Simulation summary

We ran r2SCAN meta-GGA on trirutile-type nickel(II) antimonate and found that its volume is 11.1 Å³/atom.

We ran r2SCAN meta-GGA on hexagonal InGaO3 and found that its volume is 11.5 Å³/atom. When it is measured, the volume is 11.42 Å³/atom (diffraction).

When vanadium hemicarbide (space group Pbcn) is calculated with r2SCAN meta-GGA, the volume is 10.8 Å³/atom. Experiment gives V2C (Pbcn) a volume of 10.99 Å³/atom (diffraction).

When barium metaantimonate (space group P-31m) is calculated with r2SCAN meta-GGA, the volume is 15.8 Å³/atom. In experiments on it, the volume is 15.59 Å³/atom (294 K, diffraction).

We ran r2SCAN meta-GGA on 211 MAX phase Ta2AlC and found that its volume is 14.3 Å³/atom.

We ran r2SCAN+rVV10 on zinc-blende GeSi (space group F-43m) and found that its volume is 21.2 Å³/atom.

We ran r2SCAN meta-GGA on Ca2Ga2Se2S3 (space group P-3m1) and found that its volume is 24.1 Å³/atom.

When La3Ga8 (space group Immm) is calculated with r2SCAN meta-GGA, the volume is 22.1 Å³/atom.

When osmium disilicide (space group Cmce) is calculated with r2SCAN meta-GGA, the volume is 14.1 Å³/atom.

We ran r2SCAN meta-GGA on Ti3C2 (space group P-3m1) (spin polarisation off) and found that its volume is 12.1 Å³/atom.

We ran r2SCAN meta-GGA on Y2MgNi16 (space group R3m) and found that its volume is 12.5 Å³/atom.

When alpha-strontium disilicide is calculated with r2SCAN meta-GGA, the volume is 23.4 Å³/atom. As measured, SrSi2 (P4332) has a volume of 23.26 Å³/atom (diffraction).

We ran r2SCAN meta-GGA on ScCu2 (space group I4/mmm) and found that its volume is 14.8 Å³/atom.

When Sc3TaN4 (space group Cmmm) is calculated with r2SCAN meta-GGA, the volume is 11.0 Å³/atom.

When ScZr6N8 (space group Fm-3m) is calculated with r2SCAN meta-GGA, the volume is 12.5 Å³/atom.

When HfTa2Se6 (space group C2/m) is calculated with r2SCAN+rVV10, the volume is 23.0 Å³/atom.

When L12 Zr3Al is calculated with r2SCAN meta-GGA, the volume is 21.0 Å³/atom. As measured, it has a volume of 21.18 Å³/atom (diffraction).

When Ni (space group Fm-3m) (no spin) is calculated with r2SCAN meta-GGA, the volume is 10.4 Å³/atom. As measured, Ni (Fm-3m) has a volume of 10.94 Å³/atom (diffraction).

When YThN2 (space group P4/mmm) is calculated with r2SCAN meta-GGA, the volume is 16.1 Å³/atom.

When Ba2MgAsP (space group Cmc2_1) is calculated with r2SCAN meta-GGA, the volume is 31.7 Å³/atom.

We ran r2SCAN+rVV10 on LaSF (space group P4/nmm) and found that its volume is 18.9 Å³/atom. As measured, it has a volume of 19.09 Å³/atom (diffraction).

We ran r2SCAN meta-GGA on Ta4AlC3 MAX phase and found that its volume is 12.8 Å³/atom. Experimentally, it has a volume of 12.64 Å³/atom (293 K, diffraction).

When Hf2NiGa3 (space group R-3m) is calculated with r2SCAN meta-GGA, the volume is 15.7 Å³/atom.

We ran r2SCAN meta-GGA on Ca3LaAu2 (space group P21/m) and found that its volume is 29.4 Å³/atom.